Crystal & Space group & System & experimental value & Functional & Remark & Result \\
\hline
α-BiBO & C2 & - & - & revPBE+D3 & - & computed smallest direct band-gap energy Eg,dir 4.22 eV \\
sulvanite-type copper niobium selenide & - & - & - & RPBE & - & formation enthalpy -0.5 eV atom⁻¹ \\
WNa3O4Cl & P4/nmm & based on the r2SCAN crystal structure & - & PBE0 & - & computed electronic band gap 7.0 eV \\
X2-YSO & C2/c & based on the r2SCAN crystal structure & electronic permittivity 3.12 (middle principal value, infrared generalized ellipsometry) & HSE06 & on the structure from r²SCAN & electronic dielectric constant 3.16 \\
spinel ZnCr2S4 & Fd-3m & - & - & MS2 & without LO-TO splitting & highest Γ-point phonon frequency 395 cm⁻¹ \\
rock salt potassium chloride & - & - & band gap 8.5 eV (rock-salt, approximate) & MS2 & - & computed electronic band gap 5.8 eV \\
AlB2-type tantalum diboride & P6/mmm & - & Debye temperature 452 K (calorimetric, low temperature, acoustic modes only convention, low-temperature heat capacity) & r²SCAN+D3 & - & longitudinal velocity of sound 7.01 km/s; transverse elastic wave velocity 4.15 km/s; Debye temperature TD 655 K \\
perovskite potassium copper trifluoride & I4/mcm & - & - & HSEsol & the highest polar mode's & frequency of the q = 0 transverse optical mode 507 cm⁻¹ \\
B2 CoTi & Pm-3m & - & a = 2.995 Å (CsCl type) & r²SCAN0 & - & lattice parameter a 3.025 Å \\
wulfenite (PbMoO4) & I41/a & - & formation enthalpy -1051.9 kJ/mol (wulfenite, 298.15 K) & r²SCAN+rVV10, corrected for spin-orbit coupling & - & formation enthalpy -1.9 eV atom⁻¹ \\
MgTe2O5 & Pbcn & - & a = 7.239, b = 10.658, c = 5.988 Å (295 K, diffraction, on the paper's own axes) & r²SCAN0 & - & lattice parameter a 7.246 Å; unit-cell parameter b 10.640 Å; unit-cell edge length c 5.941 Å \\
Hg3Bi2S2Cl8 & C2/m & - & volume 26.40 Å³/atom (293 K, diffraction) & HSE06 & - & volume 28 Å³ per atom \\
eta-Ni2Ti4O & - & - & - & BEEF-vdW & - & formation enthalpy -1.0 eV atom⁻¹ \\
PrPt2 & Fd-3m & - & - & revPBE & - & formation enthalpy -1.0 eV atom⁻¹ \\
barium magnesium tantalate & P-3m1 & - & - & LAK & - & computed electronic band gap 4.0 eV \\
trititanic acid & C2/m & - & - & r2SCAN & - & formation enthalpy -2.7 eV atom⁻¹ \\